Relaxed structures from a DFT study of Mg on C's site in Si2CN4 (Aea2)

They can include metastable forms and reference structures, such as a clean host or a free molecule. Learned potentials proposed many of the starting structures, and made any amorphous part.

A periodic cell (C23MgN96Si48), relaxed in r2SCAN with forces of up to 0.13 eV/Å left:
168
Lattice="0 -13.9259 0 0 0 -14.5487 10.9346 -6.963 -7.2743" pbc="T T T"
N 10.242 -17.247 -21.091
Si 10.441 -16.743 -19.452
N 8.197 -5.756 -19.532
Si 7.703 -18.013 -19.433
Si 8.723 -9.697 -19.359
N 10.784 -15.078 -19.286
C 10.893 -13.87 -19.345
C 8.243 -6.927 -19.151
N 8.304 -8.086 -18.863
N 8.913 -17.086 -18.655
N 7.515 -10.723 -18.662
N 10.23 -10.085 -18.627
Si 8.746 -16.735 -16.973
Si 7.654 -11.102 -16.983
Si 4.9 -9.814 -16.967
Si 6.021 -4.171 -16.983
Si 10.396 -9.779 -16.946
C 8.196 -13.922 -16.759
N 8.03 -12.73 -16.75
C 5.487 -7 -16.765
N 5.718 -5.815 -16.769
N 8.361 -15.116 -16.71
N 5.275 -8.184 -16.716
C 10.916 -6.968 -16.712
N 10.788 -8.165 -16.626
N 7.53 -17.716 -16.229
N 10.252 -17.1 -16.217
N 6.134 -10.77 -16.231
N 3.382 -10.155 -16.226
N 8.87 -10.147 -16.218
N 4.783 -3.236 -16.234
Si 4.937 -16.801 -14.554
Si 0.464 -11.519 -14.573
Si 5.951 -11.137 -14.558
Si 7.682 -18.091 -14.549
Si 10.407 -16.764 -14.537
N 0 -13.095 -14.461
Si 3.164 -9.827 -14.543
Si 8.704 -9.808 -14.542
Si 2.109 -4.107 -14.545
N 5.295 -15.167 -14.301
N 10.761 -15.14 -14.253
C 5.442 -13.969 -14.327
C 10.928 -13.948 -14.301
N 5.595 -12.772 -14.298
N 2.772 -8.178 -14.264
N 8.335 -8.184 -14.262
C 2.538 -6.986 -14.295
C 8.195 -6.989 -14.315
N 2.293 -5.796 -14.276
N 8.054 -5.792 -14.308
N 6.169 -17.749 -13.787
N 8.896 -17.133 -13.782
N 2.006 -10.915 -13.83
N 7.474 -10.775 -13.808
N 4.725 -10.164 -13.815
N 10.227 -10.174 -13.81
N 0.663 -3.449 -13.818
N 3.437 -3.271 -13.807
Si 0.484 -4.042 -12.201
Si 8.739 -16.763 -12.104
Si 2.174 -11.183 -12.143
Si 7.658 -11.134 -12.135
Si 4.91 -9.833 -12.137
Si 10.395 -9.788 -12.143
N 0.059 -5.7 -12.095
Si 6.011 -4.194 -12.11
Si 3.26 -2.869 -12.146
N 2.901 -15.168 -11.907
C 2.703 -13.98 -11.87
C 8.165 -13.958 -11.892
N 8.043 -12.759 -11.883
N 5.277 -8.202 -11.86
N 10.733 -8.15 -11.918
C 5.462 -7.013 -11.88
C 10.894 -6.956 -11.909
N 8.276 -15.159 -11.844
N 2.519 -12.793 -11.752
N 5.654 -5.821 -11.828
N 7.546 -17.788 -11.356
N 10.264 -17.071 -11.364
N 6.148 -10.783 -11.371
N 0.689 -10.734 -11.369
N 3.401 -10.202 -11.394
N 8.883 -10.162 -11.394
N 2.016 -3.811 -11.399
N 4.781 -3.218 -11.382
Si 7.699 -18.021 -9.664
Si 4.915 -16.752 -9.716
Si 10.462 -16.712 -9.676
Si 0.523 -11.111 -9.704
Si 6.031 -11.109 -9.683
Si 3.253 -9.828 -9.722
Si 8.736 -9.702 -9.748
N 8.205 -8.051 -9.736
Si 2.177 -4.18 -9.726
N 5.262 -15.116 -9.455
N 0.098 -12.731 -9.46
N 2.886 -8.196 -9.47
C 2.715 -7.003 -9.497
C 8.175 -6.887 -9.48
N 2.547 -5.808 -9.462
N 10.867 -15.064 -9.433
C 5.509 -13.934 -9.448
C 10.888 -13.849 -9.435
N 5.767 -12.755 -9.377
N 10.9 -12.635 -9.387
N 8.146 -5.707 -9.098
N 6.154 -17.704 -8.963
N 8.895 -16.993 -8.965
N 4.772 -10.174 -8.959
N 10.254 -9.876 -8.951
N 0.676 -3.811 -8.953
N 3.407 -3.219 -8.96
N 2.041 -10.783 -8.948
N 7.534 -10.638 -8.943
Si 8.8 -16.642 -7.283
Si 2.2 -11.14 -7.274
Si 7.758 -10.957 -7.26
Si 4.93 -9.8 -7.288
Si 10.402 -9.206 -7.269
Si 0.52 -4.169 -7.276
Si 6.009 -4.129 -7.291
Si 3.248 -2.858 -7.28
N 5.244 -8.14 -7.062
C 5.511 -6.968 -7.066
N 2.911 -15.155 -7.008
N 8.487 -14.998 -6.986
C 2.733 -13.963 -7.043
C 8.345 -13.79 -7.017
N 2.56 -12.771 -7.017
N 8.21 -12.589 -6.99
N 10.276 -7.496 -7
Mg 8.928 -5.976 -7.035
N 0.159 -5.793 -7.012
N 5.827 -5.798 -7.014
N 7.549 -17.657 -6.577
N 0.691 -10.77 -6.522
N 6.191 -10.709 -6.535
N 3.429 -10.179 -6.529
N 8.876 -9.843 -6.518
N 2.029 -3.809 -6.513
N 4.768 -3.227 -6.527
Si 4.932 -16.771 -4.852
Si 6.009 -11.108 -4.867
Si 3.259 -9.812 -4.851
Si 0.523 -11.108 -4.839
Si 2.176 -4.164 -4.828
C 5.497 -13.949 -4.659
N 5.68 -12.757 -4.657
N 5.327 -15.145 -4.614
N 0.107 -12.723 -4.572
N 2.901 -8.179 -4.611
C 2.71 -6.989 -4.615
N 2.524 -5.797 -4.567
N 6.184 -17.742 -4.123
N 2.039 -10.768 -4.102
N 4.77 -10.176 -4.101
N 0.671 -3.764 -4.08
N 3.428 -3.215 -4.097
Si 2.175 -11.145 -2.421
Si 0.455 -4.049 -2.378
Si 3.261 -2.851 -2.417
C 2.762 -13.954 -2.201
N 2.638 -12.757 -2.212
N 2.914 -15.151 -2.147
N 0.657 -10.835 -1.675
N 2.017 -3.796 -1.683

A periodic cell (C23MgN96Si48, charge +2), relaxed in r2SCAN:
168
Lattice="0 -13.9259 0 0 0 -14.5487 10.9346 -6.963 -7.2743" pbc="T T T"
N 10.263 -17.28 -21.076
Si 7.667 -18.033 -19.412
Si 10.428 -16.806 -19.415
Si 8.765 -9.737 -19.398
N 10.874 -15.182 -19.261
C 8.242 -6.919 -19.176
N 8.044 -5.731 -19.164
N 8.454 -8.105 -19.127
N 8.902 -17.08 -18.663
N 7.539 -10.701 -18.661
N 10.273 -10.14 -18.65
Si 8.743 -16.713 -16.987
Si 7.706 -11.071 -16.988
Si 4.932 -9.786 -16.968
Si 10.431 -9.769 -16.972
Si 6.016 -4.15 -16.99
C 8.223 -13.892 -16.755
N 8.345 -15.093 -16.717
N 8.092 -12.694 -16.729
N 10.863 -8.155 -16.739
C 5.421 -6.962 -16.715
N 5.637 -5.774 -16.718
N 5.189 -8.146 -16.644
N 7.521 -17.687 -16.234
N 10.259 -17.066 -16.236
N 6.183 -10.728 -16.233
N 3.429 -10.267 -16.22
N 8.907 -10.091 -16.229
N 4.778 -3.177 -16.237
Si 7.675 -18.022 -14.554
Si 4.916 -16.728 -14.575
Si 10.417 -16.712 -14.558
Si 0.543 -11.257 -14.565
Si 6.056 -11.089 -14.564
Si 8.758 -9.726 -14.553
Si 2.192 -4.307 -14.565
N 0.036 -13.082 -14.489
Si 3.253 -9.918 -14.547
N 0.703 -14.074 -14.391
C 5.338 -13.894 -14.359
Mg 2.507 -15.113 -14.314
N 10.783 -15.092 -14.286
N 4.796 -15.006 -14.33
C 10.929 -13.897 -14.292
N 5.76 -12.78 -14.34
N 2.792 -8.308 -14.265
N 8.387 -8.099 -14.293
C 2.683 -7.109 -14.277
C 8.169 -6.914 -14.298
N 2.569 -5.903 -14.225
N 7.936 -5.731 -14.24
N 6.167 -17.57 -13.798
N 8.903 -17.076 -13.803
N 2.072 -10.968 -13.792
N 7.542 -10.708 -13.801
N 4.779 -10.218 -13.801
N 10.266 -10.093 -13.8
N 0.719 -3.799 -13.794
N 3.36 -3.204 -13.843
N 2.701 -15.175 -12.168
Si 8.752 -16.715 -12.124
Si 2.217 -11.151 -12.074
Si 7.702 -11.067 -12.12
Si 4.949 -9.772 -12.138
Si 10.434 -9.763 -12.12
Si 0.515 -4.19 -12.108
Si 6.007 -4.098 -12.134
Si 3.236 -2.906 -12.11
N 5.267 -8.119 -11.962
C 0.026 -7.017 -11.963
C 5.436 -6.924 -11.976
N 5.588 -5.725 -11.955
N 8.399 -15.085 -11.854
C 2.661 -13.981 -11.87
C 8.235 -13.89 -11.889
N 8.063 -12.697 -11.867
N 0.122 -5.814 -11.902
N 10.863 -8.161 -11.81
N 2.581 -12.802 -11.697
N 7.511 -17.667 -11.38
N 10.262 -17.115 -11.377
N 0.694 -10.81 -11.367
N 6.184 -10.702 -11.378
N 3.438 -10.167 -11.384
N 8.912 -10.091 -11.374
N 2.043 -3.854 -11.357
N 4.759 -3.144 -11.388
Si 7.665 -18.045 -9.707
Si 10.438 -16.801 -9.698
Si 4.923 -16.708 -9.698
Si 0.532 -11.108 -9.672
Si 6.033 -11.069 -9.701
Si 3.284 -9.785 -9.701
Si 8.766 -9.742 -9.697
Si 2.206 -4.17 -9.661
N 5.239 -15.069 -9.49
C 5.467 -13.884 -9.488
N 2.895 -8.164 -9.481
C 2.747 -6.971 -9.453
N 8.002 -5.754 -9.475
C 0.024 -13.917 -9.44
N 0.133 -12.718 -9.366
N 5.676 -12.699 -9.445
N 8.47 -8.117 -9.358
C 8.235 -6.935 -9.445
N 2.598 -5.777 -9.37
N 6.157 -17.653 -8.958
N 8.911 -17.104 -8.958
N 2.064 -10.752 -8.958
N 7.55 -10.713 -8.952
N 10.291 -10.151 -8.962
N 4.804 -10.116 -8.957
N 3.413 -3.159 -8.955
N 0.686 -3.797 -8.944
Si 8.772 -16.749 -7.282
Si 2.227 -11.089 -7.277
Si 7.705 -11.088 -7.281
Si 10.447 -9.777 -7.296
Si 4.965 -9.747 -7.281
Si 0.531 -4.129 -7.263
Si 5.997 -4.103 -7.28
Si 3.262 -2.791 -7.274
N 2.876 -15.1 -7.009
N 8.569 -15.088 -7.004
C 2.735 -13.904 -7.029
C 8.329 -13.902 -7.034
N 2.593 -12.708 -6.987
N 8.107 -12.713 -7.009
N 5.338 -8.123 -7.015
C 5.486 -6.926 -7.048
N 0.139 -5.739 -6.959
N 5.635 -5.729 -7.022
N 7.509 -17.647 -6.532
N 0.703 -10.721 -6.547
N 6.189 -10.723 -6.535
N 3.449 -10.118 -6.536
N 8.928 -10.08 -6.536
N 2.055 -3.775 -6.529
N 4.781 -3.136 -6.523
Si 0.539 -11.104 -4.885
Si 6.025 -11.075 -4.859
Si 3.283 -9.764 -4.863
Si 2.208 -4.153 -4.862
Si 4.93 -16.704 -4.846
C 0.043 -13.925 -4.614
C 5.476 -13.893 -4.594
N 0.175 -12.727 -4.617
N 5.67 -12.704 -4.583
N 2.888 -8.152 -4.575
C 2.76 -6.955 -4.609
N 2.634 -5.756 -4.573
N 5.269 -15.081 -4.527
N 6.153 -17.681 -4.107
N 2.058 -10.748 -4.126
N 4.794 -10.121 -4.099
N 0.688 -3.821 -4.108
N 3.402 -3.146 -4.101
Si 2.212 -11.165 -2.483
Si 0.519 -4.226 -2.45
N 2.603 -12.85 -2.355
Si 3.241 -2.902 -2.428
C 2.675 -14.031 -2.222
C 0.038 -7.043 -2.175
N 0.082 -5.835 -2.169
N 0.004 -8.25 -2.11
N 2.717 -15.231 -1.909
N 0.691 -10.908 -1.691
N 2.058 -3.928 -1.687

A periodic cell (C23MgN96Si48, charge +4), relaxed in r2SCAN with forces of up to 0.12 eV/Å left:
168
Lattice="0 -13.9259 0 0 0 -14.5487 10.9346 -6.963 -7.2743" pbc="T T T"
N 10.216 -17.138 -21.043
Si 7.643 -18.081 -19.39
Si 8.75 -9.789 -19.385
Si 10.366 -16.759 -19.333
N 8.458 -8.143 -19.31
N 10.802 -15.149 -19.177
C 8.234 -6.959 -19.232
N 8.049 -5.774 -19.13
N 8.854 -17.101 -18.636
N 7.515 -10.711 -18.644
N 10.27 -10.139 -18.649
Si 8.694 -16.727 -16.955
Si 7.711 -11.094 -16.974
Si 4.952 -9.805 -16.973
Si 10.428 -9.755 -16.961
Si 6.005 -4.19 -16.982
N 10.841 -8.136 -16.763
N 8.257 -15.118 -16.686
C 8.196 -13.913 -16.739
N 8.124 -12.709 -16.731
C 5.413 -6.993 -16.688
N 5.609 -5.804 -16.701
N 5.196 -8.179 -16.601
N 7.502 -17.736 -16.217
N 10.23 -17.048 -16.231
N 6.185 -10.758 -16.224
N 3.447 -10.284 -16.216
N 8.907 -10.097 -16.227
N 4.781 -3.196 -16.231
Si 4.96 -16.761 -14.575
Si 10.392 -16.692 -14.55
Si 6.092 -11.101 -14.552
Si 0.635 -10.627 -14.583
Si 3.348 -9.869 -14.564
Si 2.254 -4.296 -14.57
Si 7.678 -18.063 -14.539
Si 8.767 -9.738 -14.546
N 0.67 -14.195 -14.35
C 5.418 -13.915 -14.351
Mg 2.759 -15.102 -14.328
N 10.765 -15.079 -14.262
N 4.889 -15.036 -14.331
C 10.928 -13.886 -14.281
N 5.798 -12.79 -14.318
N 2.831 -8.276 -14.326
N 8.373 -8.125 -14.272
C 2.756 -7.075 -14.301
C 8.177 -6.938 -14.267
N 2.658 -5.873 -14.213
N 7.965 -5.753 -14.193
N 6.163 -17.629 -13.783
N 8.876 -17.07 -13.807
N 2.077 -10.823 -13.777
N 7.568 -10.732 -13.787
N 4.812 -10.231 -13.787
N 10.277 -10.084 -13.795
N 0.742 -3.876 -13.764
N 3.376 -3.176 -13.836
N 2.733 -15.128 -12.21
Si 8.713 -16.721 -12.134
Si 7.704 -11.083 -12.105
Si 4.959 -9.768 -12.124
Si 10.434 -9.755 -12.12
Si 5.996 -4.119 -12.115
Si 3.265 -2.869 -12.095
Si 2.191 -11.076 -12.049
N 5.275 -8.122 -11.967
Si 0.545 -4.187 -12.031
C 2.659 -13.931 -11.922
C 8.212 -13.902 -11.853
C 0.01 -6.993 -11.877
C 5.418 -6.925 -11.949
N 5.538 -5.724 -11.894
N 8.352 -15.102 -11.824
N 2.54 -12.75 -11.81
N 8.064 -12.706 -11.815
N 10.873 -8.162 -11.771
N 0.161 -5.798 -11.827
N 7.504 -17.704 -11.373
N 10.233 -17.111 -11.395
N 0.664 -10.77 -11.359
N 6.178 -10.71 -11.371
N 3.435 -10.136 -11.374
N 8.912 -10.095 -11.359
N 4.78 -3.115 -11.38
N 2.064 -3.798 -11.342
Si 7.636 -18.096 -9.707
Si 10.355 -16.781 -9.741
Si 4.943 -16.695 -9.683
Si 0.508 -11.087 -9.655
Si 5.988 -11.062 -9.701
Si 8.747 -9.76 -9.689
Si 3.257 -9.747 -9.689
Si 2.229 -4.13 -9.64
N 5.308 -15.068 -9.473
C 0.006 -13.899 -9.452
C 5.479 -13.876 -9.465
N 2.865 -8.129 -9.48
N 7.973 -5.809 -9.467
N 0.119 -12.7 -9.378
N 5.64 -12.683 -9.411
C 8.274 -6.972 -9.418
C 2.749 -6.931 -9.448
N 2.633 -5.734 -9.37
N 10.813 -15.211 -9.334
N 8.612 -8.131 -9.29
N 2.043 -10.729 -8.955
N 10.272 -10.298 -8.956
N 4.773 -10.096 -8.952
N 6.143 -17.689 -8.947
N 8.884 -17.158 -8.947
N 7.501 -10.686 -8.947
N 0.696 -3.778 -8.945
N 3.424 -3.106 -8.948
Si 8.675 -16.763 -7.29
Si 2.199 -11.073 -7.272
Si 7.568 -11.144 -7.3
Si 10.295 -10.449 -7.316
Si 4.92 -9.741 -7.272
Si 0.54 -4.122 -7.263
Si 5.966 -4.13 -7.268
Si 3.272 -2.756 -7.263
C 8.196 -13.946 -7.088
N 8.03 -12.751 -7.109
N 10.566 -6.84 -7.068
N 2.891 -15.072 -6.972
N 8.405 -15.129 -7.017
C 2.737 -13.877 -7.007
N 2.587 -12.683 -6.974
N 5.346 -8.139 -6.988
C 5.457 -6.939 -7.022
N 0.153 -5.729 -6.958
N 5.58 -5.741 -6.992
N 7.498 -17.723 -6.519
N 0.67 -10.722 -6.548
N 6.116 -10.748 -6.517
N 8.875 -10.259 -6.512
N 3.403 -10.081 -6.531
N 2.069 -3.76 -6.541
N 4.787 -3.122 -6.513
Si 0.517 -11.107 -4.891
Si 3.26 -9.745 -4.856
Si 2.227 -4.143 -4.884
Si 4.942 -16.71 -4.836
Si 5.994 -11.094 -4.834
C 0.038 -13.924 -4.586
C 5.487 -13.912 -4.557
N 0.156 -12.725 -4.583
C 2.762 -6.941 -4.583
N 2.648 -5.74 -4.563
N 5.312 -15.103 -4.484
N 5.658 -12.719 -4.548
N 2.875 -8.14 -4.521
N 6.13 -17.729 -4.099
N 2.036 -10.742 -4.122
N 4.772 -10.128 -4.096
N 0.701 -3.819 -4.124
N 3.402 -3.126 -4.104
Si 2.214 -11.138 -2.488
Si 0.583 -4.264 -2.497
Si 3.263 -2.89 -2.435
N 2.487 -12.837 -2.309
C 2.643 -14.013 -2.209
C 0.038 -7.057 -2.155
N 0.211 -5.865 -2.15
N 2.754 -15.209 -1.891
N 0.69 -10.791 -1.683
N 2.071 -3.899 -1.679

A periodic cell (C23MgN96Si48, charge -1, atomic moments summing to 0.6 μB), relaxed in r2SCAN:
168
Lattice="0 -13.9259 0 0 0 -14.5487 10.9346 -6.963 -7.2743" pbc="T T T"
N 10.927 -19.582 -21.476
N 10.25 -17.087 -21.085
N 9.496 -8.759 -20.845
Mg 9.568 -6.832 -20.826
Si 8.826 -9.822 -19.589
Si 7.678 -18.173 -19.412
Si 10.382 -16.753 -19.409
N 8.156 -5.905 -19.38
N 10.667 -15.126 -19.093
C 8.151 -7.045 -18.846
N 8.88 -17.187 -18.658
N 7.501 -10.674 -18.695
N 10.241 -10.284 -18.614
N 8.322 -8.188 -18.552
Si 8.725 -16.732 -17.002
Si 7.691 -11.051 -17.041
Si 4.943 -9.772 -17.011
Si 10.414 -9.82 -16.993
Si 6.002 -4.139 -16.965
N 8.357 -15.099 -16.79
C 8.205 -13.898 -16.823
N 8.049 -12.704 -16.798
N 10.873 -8.195 -16.733
N 5.269 -8.136 -16.746
C 5.478 -6.953 -16.734
N 5.693 -5.768 -16.665
N 6.175 -10.713 -16.256
N 3.435 -10.118 -16.253
N 7.51 -17.682 -16.226
N 10.239 -17.097 -16.243
N 8.911 -10.146 -16.213
N 4.782 -3.166 -16.227
Si 7.669 -18.056 -14.556
Si 4.942 -16.717 -14.55
Si 10.398 -16.737 -14.569
Si 0.544 -11.1 -14.574
Si 6.01 -11.071 -14.583
Si 8.748 -9.775 -14.555
Si 3.279 -9.73 -14.583
Si 2.193 -4.078 -14.545
C 2.77 -6.901 -14.363
N 5.332 -15.091 -14.307
N 10.774 -15.112 -14.296
C 5.478 -13.894 -14.345
N 5.627 -12.699 -14.326
N 2.919 -8.099 -14.333
N 8.382 -8.144 -14.282
C 8.21 -6.952 -14.324
N 8.038 -5.758 -14.302
N 2.633 -5.704 -14.343
N 6.158 -17.688 -13.801
N 8.888 -17.094 -13.808
N 2.065 -10.688 -13.837
N 7.52 -10.733 -13.814
N 4.794 -10.099 -13.833
N 10.255 -10.129 -13.78
N 0.7 -3.749 -13.782
N 3.43 -3.129 -13.792
Si 2.19 -11.087 -12.172
Si 4.922 -9.76 -12.152
Si 8.725 -16.743 -12.13
Si 7.657 -11.103 -12.142
Si 10.383 -9.77 -12.1
Si 0.571 -4.174 -12.114
Si 5.998 -4.132 -12.128
Si 3.278 -2.789 -12.11
N 8.294 -15.133 -11.863
C 2.744 -13.9 -11.901
C 8.145 -13.937 -11.906
N 2.575 -12.709 -11.908
N 7.984 -12.743 -11.893
N 5.268 -8.133 -11.865
C 0.044 -6.997 -11.889
C 5.435 -6.942 -11.901
C 10.888 -6.94 -11.874
N 0.378 -5.843 -11.892
N 5.599 -5.748 -11.875
N 2.921 -15.091 -11.826
N 10.707 -8.131 -11.831
N 7.527 -17.744 -11.384
N 10.249 -17.066 -11.389
N 0.691 -10.727 -11.393
N 6.148 -10.71 -11.412
N 8.882 -10.181 -11.354
N 3.412 -10.133 -11.401
N 2.08 -3.769 -11.357
N 4.8 -3.151 -11.371
Si 5.939 -11.134 -9.76
Si 7.674 -18.117 -9.708
Si 4.953 -16.743 -9.689
Si 10.391 -16.711 -9.707
N 5.38 -12.729 -9.677
Si 0.511 -11.119 -9.73
Si 8.664 -9.855 -9.666
Si 3.24 -9.792 -9.723
Si 2.221 -4.146 -9.686
C 5.371 -13.927 -9.555
N 10.648 -15.057 -9.456
N 0.081 -12.746 -9.515
N 8.174 -8.237 -9.482
C 2.725 -6.973 -9.466
C 8.095 -7.035 -9.488
C 0.011 -0.029 -9.512
N 5.338 -15.124 -9.395
C 10.883 -13.873 -9.45
N 2.838 -8.174 -9.44
N 2.612 -5.773 -9.427
N 8.003 -5.829 -9.419
N 6.162 -17.735 -8.956
N 8.892 -17.151 -8.962
N 7.463 -10.895 -8.973
N 2.031 -10.782 -8.976
N 4.761 -10.14 -8.978
N 10.187 -10.123 -8.891
N 0.709 -3.799 -8.927
N 3.441 -3.18 -8.932
N 7.206 -13.142 -7.386
Si 8.728 -16.82 -7.28
Si 7.521 -11.463 -7.317
Si 2.186 -11.112 -7.294
Si 4.927 -9.81 -7.299
Si 5.99 -4.18 -7.284
Si 0.543 -4.135 -7.254
Si 3.281 -2.819 -7.258
C 7.785 -14.18 -7.18
Si 10.112 -10.097 -7.144
C 5.428 -6.988 -7.054
N 2.917 -15.118 -6.99
C 2.737 -13.927 -7.028
N 2.553 -12.736 -7.002
N 5.316 -8.186 -7.016
C 0.002 -6.954 -7.028
N 0.166 -5.761 -6.968
N 5.538 -5.786 -7.029
N 8.328 -15.227 -6.931
N 3.394 -10.127 -6.559
N 7.525 -17.823 -6.545
N 6.108 -10.793 -6.55
N 0.672 -10.75 -6.543
N 2.058 -3.779 -6.498
N 4.806 -3.177 -6.523
N 8.904 -11.121 -6.439
Si 0.52 -11.09 -4.861
Si 6.009 -11.094 -4.862
Si 3.256 -9.771 -4.882
Si 4.97 -16.752 -4.846
Si 2.201 -4.123 -4.818
N 5.385 -15.137 -4.567
C 5.507 -13.932 -4.592
N 0.125 -12.709 -4.583
N 5.633 -12.734 -4.551
N 2.874 -8.142 -4.618
C 2.717 -6.947 -4.607
N 2.558 -5.753 -4.536
N 6.162 -17.784 -4.11
N 2.043 -10.739 -4.128
N 4.764 -10.133 -4.133
N 0.688 -3.737 -4.065
N 3.441 -3.159 -4.098
Si 2.199 -11.062 -2.443
Si 0.509 -4.083 -2.38
Si 3.272 -2.778 -2.427
N 2.94 -15.068 -2.186
C 2.735 -13.88 -2.194
N 2.534 -12.693 -2.145
N 0.175 -5.726 -2.118
N 0.713 -10.655 -1.696
N 2.036 -3.708 -1.67

A periodic cell (C23MgN96Si48, charge +3, atomic moments summing to 0.6 μB), relaxed in r2SCAN:
168
Lattice="0 -13.9259 0 0 0 -14.5487 10.9346 -6.963 -7.2743" pbc="T T T"
N 10.246 -17.23 -21.069
Si 7.651 -18.078 -19.406
Si 10.393 -16.799 -19.396
Si 8.739 -9.796 -19.395
N 8.435 -8.152 -19.315
N 10.817 -15.174 -19.224
C 8.223 -6.964 -19.247
N 8.033 -5.78 -19.144
N 8.876 -17.111 -18.659
N 10.255 -10.159 -18.654
N 7.504 -10.718 -18.647
Si 8.719 -16.726 -16.986
Si 7.69 -11.088 -16.975
Si 4.931 -9.781 -16.967
Si 10.412 -9.763 -16.972
Si 6.003 -4.16 -16.985
C 8.201 -13.906 -16.753
N 10.816 -8.142 -16.769
N 8.311 -15.107 -16.729
N 8.082 -12.706 -16.714
C 5.414 -6.962 -16.697
N 5.597 -5.769 -16.685
N 5.215 -8.151 -16.637
N 7.506 -17.702 -16.23
N 10.238 -17.061 -16.239
N 6.167 -10.74 -16.229
N 3.424 -10.243 -16.219
N 8.893 -10.1 -16.23
N 4.777 -3.164 -16.239
Si 7.67 -18.036 -14.552
Si 4.936 -16.726 -14.579
Si 10.397 -16.701 -14.561
Si 0.569 -11.102 -14.561
Si 6.059 -11.075 -14.556
Si 3.278 -9.875 -14.551
Si 8.754 -9.728 -14.553
Si 2.243 -4.282 -14.579
N 0.939 -13.856 -14.359
C 5.38 -13.886 -14.35
N 0.202 -12.944 -14.435
N 10.771 -15.084 -14.282
Mg 2.67 -15.038 -14.319
N 4.85 -15.005 -14.332
C 10.931 -13.89 -14.297
N 5.771 -12.764 -14.314
N 2.829 -8.262 -14.287
N 8.375 -8.107 -14.286
C 2.739 -7.065 -14.288
C 8.167 -6.921 -14.289
N 2.643 -5.857 -14.222
N 7.946 -5.736 -14.226
N 6.159 -17.59 -13.795
N 8.883 -17.069 -13.806
N 2.077 -10.879 -13.781
N 7.544 -10.71 -13.796
N 4.785 -10.2 -13.797
N 10.263 -10.092 -13.802
N 0.731 -3.858 -13.773
N 3.359 -3.155 -13.843
N 2.734 -15.128 -12.172
Si 8.729 -16.723 -12.126
Si 2.21 -11.099 -12.067
Si 7.689 -11.082 -12.119
Si 4.945 -9.753 -12.134
Si 10.421 -9.76 -12.124
Si 5.994 -4.099 -12.13
Si 3.249 -2.863 -12.102
C 5.427 -6.914 -11.963
Si 0.533 -4.202 -12.05
C 2.68 -13.933 -11.873
C 8.212 -13.902 -11.873
N 5.288 -8.111 -11.95
C 0.013 -7.017 -11.922
N 0.146 -5.817 -11.864
N 5.547 -5.713 -11.937
N 8.367 -15.099 -11.838
N 8.048 -12.707 -11.847
N 10.849 -8.164 -11.785
N 2.59 -12.753 -11.721
N 7.503 -17.694 -11.38
N 10.239 -17.127 -11.386
N 0.68 -10.788 -11.368
N 6.166 -10.704 -11.385
N 3.429 -10.122 -11.379
N 8.903 -10.11 -11.367
N 2.052 -3.809 -11.352
N 4.767 -3.119 -11.386
Si 7.647 -18.092 -9.712
Si 10.401 -16.82 -9.714
Si 4.941 -16.703 -9.692
Si 0.516 -11.096 -9.671
Si 5.98 -11.066 -9.716
Si 3.258 -9.751 -9.695
Si 8.728 -9.775 -9.697
Si 2.217 -4.134 -9.652
N 5.307 -15.077 -9.465
C 0.003 -13.907 -9.457
C 5.46 -13.882 -9.479
N 2.874 -8.133 -9.457
N 7.976 -5.809 -9.484
N 10.863 -15.226 -9.391
N 0.135 -12.711 -9.378
N 5.6 -12.686 -9.447
C 8.245 -6.981 -9.431
C 2.744 -6.937 -9.446
N 2.615 -5.74 -9.383
N 8.533 -8.152 -9.313
N 6.146 -17.69 -8.957
N 8.897 -17.164 -8.954
N 2.044 -10.731 -8.962
N 7.498 -10.728 -8.952
N 10.262 -10.283 -8.968
N 4.776 -10.096 -8.957
N 0.686 -3.774 -8.953
N 3.419 -3.119 -8.958
Si 8.736 -16.795 -7.285
Si 7.564 -11.174 -7.299
Si 2.2 -11.072 -7.28
Si 10.297 -10.392 -7.324
Si 4.919 -9.741 -7.278
Si 0.532 -4.12 -7.271
Si 5.978 -4.125 -7.276
Si 3.268 -2.761 -7.275
C 8.215 -13.974 -7.072
N 7.974 -12.789 -7.076
N 2.893 -15.073 -6.992
N 8.487 -15.145 -7.02
C 2.743 -13.877 -7.022
N 2.598 -12.682 -6.987
N 5.34 -8.136 -6.998
C 5.463 -6.937 -7.032
N 0.155 -5.733 -6.972
N 5.594 -5.74 -7.003
N 0.674 -10.723 -6.551
N 7.5 -17.708 -6.53
N 6.111 -10.751 -6.522
N 8.867 -10.274 -6.519
N 3.403 -10.082 -6.536
N 2.058 -3.753 -6.545
N 4.783 -3.13 -6.526
Si 0.523 -11.106 -4.891
Si 3.259 -9.737 -4.862
Si 2.221 -4.131 -4.885
Si 4.942 -16.711 -4.849
Si 5.981 -11.088 -4.838
C 0.042 -13.929 -4.599
C 5.475 -13.905 -4.574
N 0.188 -12.734 -4.605
N 5.624 -12.709 -4.551
N 2.883 -8.125 -4.552
C 2.764 -6.928 -4.6
N 2.65 -5.727 -4.57
N 5.321 -15.1 -4.518
N 6.136 -17.72 -4.108
N 2.036 -10.724 -4.131
N 4.768 -10.114 -4.094
N 0.693 -3.817 -4.128
N 3.401 -3.115 -4.112
Si 2.211 -11.134 -2.493
Si 0.572 -4.271 -2.498
N 2.596 -12.82 -2.374
Si 3.252 -2.868 -2.439
C 2.687 -13.998 -2.24
C 0.052 -7.069 -2.173
N 0.185 -5.866 -2.144
N 2.749 -15.194 -1.91
N 0.695 -10.863 -1.691
N 2.064 -3.89 -1.692
